How well do first-principles methods describe C6ON2S4F (Cmc21)?

Volume
- calculated, r2SCAN+rVV10: 13.67 Å³/atom
- expt.: 14.19 Å³/atom (293 K, diffraction)